crystal & space group & case & theory & remark & calculated band gap [eV] & experiment \\
\hline
In$_{2}$SrI$_{4}$ & C2/m, no. 12 & - & HSE06 & - & 3.19 & - \\
CoNbGe & P4/nmm, no. 129 & - & r²SCAN+rVV10 & - & 0.00 & - \\
Al4PAs3 & R3m & -1% biaxial strain in the (0001) plane & DD-r²SCANH & - & 2.18 & - \\
Cd$_{3}$Pt & Pmmm, no. 47 & - & HSE06 & - & 0.00 & - \\
Be$_{2}$LiNaSb$_{2}$ & P$\bar{3}$m1, no. 164 & uniaxial strain ∥ [11$\bar{2}$0]: +3.6% & GW (G0W0@HSE06) & - & 1.36 & - \\
Mo$_{2}$P$_{3}$ & P$\bar{6}$m2, no. 187 & - & GW (G0W0@PBEsol) & - & 0.00 & - \\
GePb$_{2}$Si$_{2}$C$_{4}$Sn & P1, no. 1 & uniaxial strain ∥ [001]: -0.5% & HSE06 & - & 1.23 & - \\
Cu3Au-type TiPt$_{3}$ & - & - & WC & - & 0.00 & - \\
B20 nickel monosilicide & P2$_{1}$3, no. 198 & uniaxial strain ∥ [111]: +2.4% & HSE06 & - & 0.00 & unstrained NiSi (Pnma): band gap = 0 eV (metallic, no gap) \\
TiSe$_{3}$ (titanium triselenide) & P2$_{1}$/m, no. 11 & +3.6% shear deformation between [010] and [100] & LDA & - & 0.00 & - \\
AlGa$_{4}$Sb$_{3}$As$_{2}$ & Imm2, no. 44 & - & HSE06 & - & 0.82 & - \\
MgLiSc$_{4}$ & P$\bar{1}$, no. 2 & - & HSE06 & - & 0.00 & - \\
ZrLi$_{3}$NaSe$_{4}$ & P$\bar{4}$3m, no. 215 & - & r²SCAN0 & - & 4.62 & - \\
TaInSe$_{4}$ & P2/c, no. 13 & - & HSE06 & doubtful & 0.23 & - \\
BaS$_{2}$ (barium disulfide) & I4/mcm, no. 140 & - & PBEsol+SOC & - & 1.33 & BaS2 (C2/c): band gap = 2.72 eV (nanostructure, diffuse reflectance) \\
Ga$_{2}$ZnY & P4/mmm, no. 123 & - & PBEsol & - & 0.00 & - \\
Zn$_{2}$CdMgTe$_{4}$ & Amm2, no. 38 & - & GW (G0W0@r²SCAN) & - & 2.33 & - \\
PbBrI & R$\bar{3}$m, no. 166 & ε$_{biax}$ = +2% in the (0001) plane & LDA & - & 1.93 & - \\
pyrochlore-type scandium disilicate & - & ε$_{biax}$ = -3% in the (111) plane & HSE06 & - & 5.48 & - \\
ZrTi$_{3}$Hf$_{2}$N$_{6}$ & P$\bar{3}$m1, no. 164 & - & BEEF-vdW & - & 0.00 & - \\
CdZnMgO$_{3}$ & P1, no. 1 & - & DD-r²SCANH & - & 3.42 & - \\
TiCu$_{3}$LiTe$_{4}$ & P$\bar{4}$3m, no. 215 & ε$_{biax}$ = +4.5% in the (111) plane & rev-vdW-DF2 & - & 0.96 & unstrained TiCu3LiTe4 (P-43m): band gap = 1.34 eV (powder, diffuse reflectance) \\
Y$_{4}$MgSe$_{7}$ & Cm, no. 8 & uniaxial strain ∥ [010]: +2% & HSE06 & - & 1.44 & - \\
BaSrZn4 & Imm2 & - & HSE06 & - & 0.00 & - \\